Simulation summary

- TlBa$_2$RbI$_6$ [R3, rhombohedral]: vdW-DF2 volume per atom 56.8 Å³ per atom
- PtTeI$_2$ [P2$_1$/m, monoclinic]: r2SCAN+rVV10 E$_{form}$ -0.46 eV per atom
- SnCoFeMn [Pmmm, orthorhombic]: PBEsol+SOC net magnetization 1.49 μB/atom [experiment: SnCoFeMn (alloy, F-43m): saturation moment per atom 1.01 μB (SQUID magnetometry)]
- inverse spinel magnesium indium oxide [Imma, orthorhombic]: DFT-PBEsol lowest zone-center optical phonon frequency (negative if imaginary) 106.1 cm^-1, directionally averaged lattice thermal conductivity κ$_L$ at room temperature 17.39 W/m-K, Tr(κ$_L$)/3 at room temperature with zero isotopic mass variance 17.47 W/m-K
- K$_2$RbP [Fm$\bar{3}$m, cubic]: DFT-r2SCAN effective mass of electrons 0.19 mₑ
- TlScTe$_2$ [R$\bar{3}$m, rhombohedral]: DFT-HSE06 volume per atom 31.8 Å³ per atom
- Ga$_3$In$_2$N$_5$ [I$\bar{4}$m2, tetragonal]: HISS+SOC calculated E$_g$ (direct) 2.357 eV [experiment: Ga3In2N5 (alloy, P63mc): band gap 2.05 eV (film, optical transmission)]
- Zn$_2$MgSe$_2$Te [Imm2, orthorhombic]: DFT-HSE06 calculated energy band gap 2.15 eV
- δ1-molybdenum mononitride: DFT-r2SCAN unit-cell parameter a 2.865 Å, lattice parameter c 2.845 Å, crystal density 9.026 g/cm^3, ⟨d$_{NN}$⟩ 2.182 Å [experiment: a = 2.86, c = 2.804 Å (WC type); MoN (hexagonal): density 9.2 g/cm³ (298 K)]
- Cd$_2$HgMgTe$_4$ [Cm, monoclinic]: evGW0@r2SCAN calculated energy band gap 1.52 eV
- BaRh2O6 [P-31m], on the lattice of CaRh2O6: DFT-PBEsol density of states N(E) averaged over approximately E$_F$ ± 0.2 eV 0.581 states/eV per atom
- InSc$_2$Y$_3$N$_6$ [P2/m, monoclinic]: DFT-r2SCAN E$_{form}$ -1.64 eV per atom
- Ag4Sn2S2Te3Se [P1]: PET-OMat-S (machine-learned potential) (remark: without LO-TO splitting) ω$_{max}$(Γ) 266 cm^-1
- Li$_2$Cs$_3$I$_5$ [Imm2, orthorhombic]: DFT-PBEsol volume per atom 39.9 Å³ per atom
- NiPtMo$_2$ [Cmmm, orthorhombic]: DFT-r2SCAN density of states N(E) averaged over approximately E$_F$ ± 0.2 eV 0.841 states/eV per atom, average v$_F$ 3.615 10⁵ m/s, directionally averaged bare plasma frequency 6.008 eV, directionally averaged resistivity–mean free path product 8.095 10⁻¹⁶ Ω m²
- OsSr$_2$O$_6$ [P$\bar{3}$, trigonal]: SevenNet-l3i5+D3(BJ) (machine-learned potential) incompressibility 88 GPa